Computed values

formula & space group & case & theory & result & measured \\
\hline
monoclinic C$_6$H$_8$N$_8$O$_8$ & C2/m & at 3 GPa & vdW-DF3-opt2 & computed minimum direct band gap 1.269 eV & - \\
C11H12FIN4O3 & P1 & at 0.5 GPa & HSE06+D3(BJ) & computed minimum direct band gap 4.011 eV; harmonic mean of the directional hole effective masses 2.233 m_0 & - \\
C10Cl8 & P21/c & - & HSE03+SOC & computed minimum direct band gap 2.850 eV & - \\
Ga5Al3Te3Se5 & P3m1 & at 0.5 GPa & HSE06+D3 & computed minimum direct band gap 1.335 eV; harmonic mean of the directional hole effective masses 0.294 m_0 & - \\
beta-indium monoselenide & - & - & DD-r2SCANH & computed minimum direct band gap 1.556 eV & band gap 1.28 eV \\
orthorhombic ScAuSnS$_4$ (scandium gold tin sulfide) & Imma & - & HSE06 & computed minimum direct band gap 0.651 eV & - \\
trigonal Pt$_2$SSe$_5$Sn & P3m1 & -3.6% biaxial strain in the (0001) plane & LDA & computed minimum direct band gap 0.973 eV & - \\
rhombohedral ordered Cd$_{0.5}$Hg$_{0.25}$Zn$_{0.25}$S & R3m & - & HSE06 & computed minimum direct band gap 1.587 eV & - \\
CsCl-type magnesium oxide & - & at 16 GPa & r²SCAN & computed minimum direct band gap 5.527 eV & MgO (magnesia, Fm-3m) at ambient pressure: band gap 7.8 eV \\
orthorhombic BaCu$_2$TiS$_4$ (barium copper titanium sulfide) & I222 & at 1.5 GPa & r²SCAN & computed minimum direct band gap 0.786 eV & - \\
monoclinic ordered Cd$_{0.5}$Zn$_{0.5}$Te & Pm & - & TPSSh & computed minimum direct band gap 1.648 eV & - \\
tetragonal indium monosulfide (InS) & I4/mmm & - & OFR2 & computed minimum direct band gap 1.231 eV & InS (orthorhombic, Pnnm): smallest direct gap 2.58 eV (single crystal, 10 K, optical absorption) \\
rhombohedral barium fluorosilicate (BaSiF$_6$) & R$\bar{3}$ & on the lattice of SrSiF6 & sX-LDA & computed minimum direct band gap 10.29 eV; median optical transition energy 19.81 eV & - \\
tetragonal Rb$_2$CaMgSb$_2$ (rubidium calcium magnesium antimonide) & P$\bar{4}$m2 & +1% uniaxial strain along [001] & HSE06 & computed minimum direct band gap 1.789 eV; E(ε) − E(0) 0.264 meV per atom; stress along the uniaxial loading direction (positive for tension) 0.231 GPa & - \\
rhombohedral Ge$_6$Se$_3$SnTe$_4$ & R3m & +0.75% biaxial strain in the (0001) plane & r2SCAN+rVV10 & computed minimum direct band gap 0.445 eV & - \\
tetragonal RbKCdO$_2$ (rubidium potassium cadmium oxide) & I4mm & +3% biaxial strain in the (001) plane & HSE06 & computed minimum direct band gap 2.992 eV; median optical transition energy 7.806 eV; E(ε) − E(0) 4.767 meV per atom; average in-plane stress (tensile positive) 1.054 GPa & - \\